DFT results

Task: estimate the r²SCAN result for Cd2La2Ge (space group Cmcm, No. 63) (+1.5% uniaxial strain along [100]).
Answer: cell volume per atom 28.6 Å³/atom

Task: estimate the PBEsol result for InMn5 (space group Cmmm, No. 65).
Answer: lattice parameter along the a axis 3.832 Å, unit cell dimension b 10.08 Å, cell length c 3.824 Å, crystallographic density Dx 8.758 g/cm^3, avg. NN distance rNN 2.416 Å and shortest bond length from Mn to its first coordination sphere 2.277 Å

Q: What does HSE12s give for Pb3Ru7 (space group C2/m, No. 12)?
A: The cell volume per atom is 15.9 Å³/atom.

Task: estimate the HSE06 result for CoNi3 (space group I4/mmm) (remark: doubtful: it includes the strain energy of another functional's geometry).
Answer: formation enthalpy -0.09 eV/atom

Q: What does PBEsol give for Ag2KPS4 (space group I-42m, No. 121)?
A: The cell volume per atom is 21.9 Å³/atom.
Experiment gives it a volume of 22.56 Å³/atom (diffraction).

Task: estimate the PBEsol result for AgI3 (space group R-3m, No. 166) (at 3 GPa).
Answer: cell volume per atom 33.6 Å³/atom

Q: What does GW (G₀W₀@r²SCAN) give for PbLa2I2 (space group R-3m, No. 166)?
A: The absorption edge at α = 10 μm⁻¹ is 0.955 eV, the R(589 nm) is 25.29 %, the refractive index n (λ = 589 nm) is 2.477, the extinction coefficient κ (λ = 589 nm) is 1.083, the refractive index n (λ = 193 nm) is 1.634 and the extinction coefficient κ (λ = 193 nm) is 1.732.

Task: estimate the rVV10 result for C7H8N4O (space group P21, No. 4).
Answer: formation enthalpy -0.19 eV/atom

Q: What does PBEsol+DMFT give for Ta2NiCl12 (space group P-1, No. 2) (-3.6% uniaxial strain along [100])?
A: The long-time d-shell moment in the paramagnet (maximum over sites) is 1.862 μB and the instantaneous d-shell moment (maximum over sites) is 1.902 μB.

Task: estimate the LDA result for Al4Pd3CoSr2 (space group P-4m2, No. 115) (on the lattice of Sr2CoPd3Ga4).
Answer: net magnetization 0.00 μB per atom

Task: estimate the LDA result for FeKO6Cl (space group P312, No. 149) (at 5 GPa).
Answer: maximum local spin moment 1.557 μB

Task: estimate the MACE-MPA-0 (machine-learned potential) result for ordered ScSb0.5As0.5 (space group R-3m, No. 166).
Answer: lowest zone-center optical phonon frequency (negative if imaginary) 128.4 cm⁻¹